Lattice constant a, by material and method

### LiScS2 (R-3m)
| source | value | notes |
|---|---|---|
| GGA-PBEsol | 3.648 Å | calculated |
| GGA-PBE | 3.692 Å | calculated |
| lab | 3.687 Å | powder diffraction |

### HfGa2-type TiAl2
| source | value | notes |
|---|---|---|
| LDA | 3.894 Å | calculated |
| GGA-PBE | 3.967 Å | calculated |
| r²SCAN | 3.948 Å | calculated |
| GGA-PBEsol | 3.935 Å | calculated |
| lab | 3.976 Å | HfGa2 type |

### La (Im-3m)
| source | value | notes |
|---|---|---|
| r²SCAN | 4.249 Å | calculated |
| GGA-PBE | 4.233 Å | calculated |
| GGA-PBEsol | 4.113 Å | calculated |
| lab | 4.26 Å | high-temperature phase above 887 °C |
| lab | 4.256 Å | γ, high-temperature phase, above 1134 K |

### hexagonal LiO (P63/mmc)
| source | value | notes |
|---|---|---|
| HSE06 | 3.119 Å | calculated |
| GGA-PBE | 3.159 Å | calculated |
| GGA-PBEsol | 3.125 Å | calculated |
| r²SCAN | 3.105 Å | calculated |
| lab | 3.142 Å | experimental geometry quoted from Föppl |
| lab | 3.164 Å | diffraction |
| lab | 3.183 Å | diffraction |

### SrAu5 (P6/mmm)
| source | value | notes |
|---|---|---|
| r²SCAN | 5.664 Å | calculated |
| GGA-PBEsol | 5.595 Å | calculated |
| GGA-PBE | 5.691 Å | calculated |
| LDA | 5.535 Å | calculated |
| lab | 5.627 Å | diffraction |

### scheelite-type HfSiO4
| source | value | notes |
|---|---|---|
| GGA-PBEsol | 4.72 Å | calculated |
| GGA-PBE | 4.747 Å | calculated |
| r²SCAN | 4.72 Å | calculated |
| lab | 4.719 Å | scheelite type |

### AgTlI2 (I4/mcm)
| source | value | notes |
|---|---|---|
| HSE06 | 8.486 Å | calculated |
| r²SCAN | 8.414 Å | calculated |
| GGA-PBEsol | 8.206 Å | calculated |
| lab | 8.34 Å | tetragonal, powder |

### YZn5 (P6/mmm)
| source | value | notes |
|---|---|---|
| GGA-PBE | 5.318 Å | calculated |
| GGA-PBEsol | 5.215 Å | calculated |
| r²SCAN | 5.268 Å | calculated |
| lab | 5.185 Å | diffraction |

### half-Heusler MnIrSn
| source | value | notes |
|---|---|---|
| AM05 | 6.052 Å | calculated |
| HSE06 | 6.17 Å | calculated |
| rVV10 | 6.191 Å | calculated |
| LDA | 5.993 Å | calculated |
| revPBE | 6.185 Å | calculated |
| GGA-PBEsol | 6.058 Å | calculated |
| r²SCAN | 6.141 Å | calculated |
| vdW-DF2 | 6.334 Å | calculated |
| lab | 6.182 Å | diffraction |

### EuRu2P2 (I4/mmm)
| source | value | notes |
|---|---|---|
| GGA-PBEsol | 4.024 Å | calculated |
| lab | 4.029 Å | ThCr2Si2 type |

### Rb2Cu2TiS4 (P42/mcm)
| source | value | notes |
|---|---|---|
| PBE0 | 5.646 Å | calculated |
| r²SCAN0 | 5.62 Å | calculated |
| GGA-PBE | 5.64 Å | calculated |
| LAK | 5.657 Å | calculated |
| GGA-PBEsol | 5.522 Å | calculated |
| HSE06 | 5.652 Å | calculated |
| r²SCAN | 5.593 Å | calculated |
| LDA | 5.438 Å | calculated |
| lab | 5.605 Å | 153 K, diffraction |

### CeFeGe3 (I4mm)
| source | value | notes |
|---|---|---|
| r²SCAN | 4.261 Å | calculated |
| lab | 4.337 Å | BaNiSn3 type |